O6PbSrTi2 [Pmm2, No. 25], using the SrPbZr2O6 cell parameters | rSCAN | calculated direct band gap: 2.203 eV
PTO [Pm-3m, No. 221], using the PbZrO3 cell parameters | RPBE | calculated direct band gap: 1.759 eV
AlAs3In4P2 [C2, No. 5] | DFT-PBEsol | calculated direct band gap: 0.410 eV
cubic zinc telluride | GW (G0W0 from PBE) | calculated direct band gap: 1.953 eV [lab value: band gap = 2.2 eV (sphalerite)]
zinc-blende copper(I) chloride, +1.5% (110) biaxial strain | DFT-PBEsol | calculated direct band gap: 0.929 eV [lab value: unstrained CuCl (F-43m): band gap = 3.4 eV]
Ge2SeSnTe2 [P-3m1, No. 164] | DFT-HSE06 | calculated direct band gap: 0.212 eV
Al2N5Sc3 [R-3m, No. 166] | revTPSS | calculated direct band gap: 1.535 eV
O4SiTe [Cmmm, No. 65] | HSE06@PBE | calculated direct band gap: 1.725 eV
Al2GeHfO6 [P4/mmm, No. 123] | DFT-PBE | calculated direct band gap: 2.460 eV
wurtzite copper iodide, ε = +3% along [0001], all other strain components zero | GFN1-xTB (tight binding) | calculated direct band gap: 2.610 eV [lab value: unstrained CuI (zincblende, F-43m): band gap = 3.1 eV]
Mg2O3Zn [P-3m1, No. 164], -0.75% (0001) biaxial strain | GW (G0W0 from PBE) | calculated direct band gap: 5.224 eV
MgO2Zn [R-3m, No. 166], -1.5% (0001) biaxial strain | DFT-PBEsol | calculated direct band gap: 2.974 eV [lab value: MgO2Zn (alloy, P63mc): band gap = 4.5 eV (film)]
tetragonal barium peroxide, -1% axial strain in the [100] direction | WC | calculated direct band gap: 2.033 eV
paraelectric lithium tantalate | HSE06@PBE | calculated direct band gap: 5.133 eV [lab value: LiTaO3 (R3c): smallest direct gap = 4.9 eV (298 K)]
wurtzite ZnSe [P63mc] | DFT (LDA) | calculated direct band gap: 1.127 eV [lab value: band gap = 2.8 eV (wurtzite, 0 K, direct)]
Al6GaInN8 [Pm, No. 6], -1.2% axial strain in the [010] direction | HSE06@PBE | calculated direct band gap: 3.717 eV
Cl6Cs2CuSc [P-3m1, No. 164] | PBE0 | calculated direct band gap: 4.359 eV
low-temperature lithium arsenate | HSEsol | calculated direct band gap: 6.096 eV
Rb2Au2Zr2PN3 [Fmm2] | DFT-PBE | calculated direct band gap: 0.862 eV
germanium telluride, atomically thin sheet | DFT-PBE | calculated direct band gap: 0.921 eV
AlGaSb2 [P-4m2, No. 115] | LDA (VWN) | calculated direct band gap: 0.457 eV
AlGaSc2Se6 [R3, No. 146] | DFT (LDA) | calculated direct band gap: 1.191 eV
MgO3Zn2 [Cmc21, No. 36], ordering with Cmc21 symmetry, 44% of pairs unlike | PBE0@PBE | calculated direct band gap: 3.906 eV [lab value: MgO3Zn2 (alloy, P63mc): band gap = 3.99 eV (film, optical transmission)]
boron subphosphide [R-3m, No. 166], pressurized to 1.5 GPa | HSE06@PBE (remark: doubtful: the k-points may have missed a band edge, or a crossing of bands) | calculated direct band gap: 3.530 eV